Computed values

* barringerite (Fe2P): r²SCAN bulk modulus B 226 GPa [lab value: bulk modulus = 165 GPa (powder)]
* Na2S2O7 (space group C2), (021) facet: r²SCAN surface formation energy 0.3 J/m²
* GaGeSe (space group R-3m): r²SCAN ρ 4.92 g/cc, ΔE vs. competing phases 7 meV/atom, cohesive energy Ec 3.54 eV atom⁻¹
* Na3LiBa4Te4F4 (space group P-42m): r²SCAN+rVV10 ρ 4.75 g/cc, ΔE vs. competing phases 37 meV/atom, cohesive energy Ec 4.26 eV atom⁻¹
* SiSe2 (space group P2_1/c): r²SCAN heat of formation -0.5 eV atom⁻¹ [lab value: SiSe2 (Ibam): formation enthalpy = -180 kJ/mol, or -0.61 eV/atom (298 K, thermochemical tables)]
* Fe8Co11Ge4 (space group P-42m): r²SCAN bulk modulus B 202 GPa
* ordered In1.5Al0.5F3 (space group Immm): r²SCAN ρ 4.54 g/cc, ΔE vs. competing phases 84 meV/atom, cohesive energy Ec 4.18 eV atom⁻¹
* Ga2SiS2 (space group P-3m1): r²SCAN+D4 V/N 21 Å^3/atom
* AlPa2TaN6 (space group P2_1/c), (010) facet: r²SCAN valence band maximum below the vacuum level 5.1 eV
* BiScO4 (space group P2/c): r²SCAN+rVV10 theoretical Eg 1.6 eV
* BiSb (space group R-3c): r²SCAN+rVV10 heat of formation 0.0 eV atom⁻¹
* CdGeN2 (space group Pna2_1), (100) facet: band alignment (HSE06, as a correction to r²SCAN+rVV10) HSE06 minimum band offset relative to rutile TiO2 -1.91 eV, HSE06 valence band offset Ev(rutile TiO2) − Ev(material) -1.91 eV, HSE06 electron injection barrier from rutile TiO2 at the most stable facet 0.83 eV
* Bi6Nb5Se16 (space group Cm): r²SCAN+rVV10 V/N 24 Å^3/atom
* Ac2MgSiN4 (space group P2_1/m): r²SCAN+rVV10 V/N 15 Å^3/atom
* Ag2GeO3 (space group P2_12_12_1): HSE theoretical Eg 1.3 eV [lab value: Ag2GeO3 (phase not stated): band gap = 1.8 eV]
* AgInI2 (space group I4/mcm): r²SCAN+rVV10 bulk modulus B 24 GPa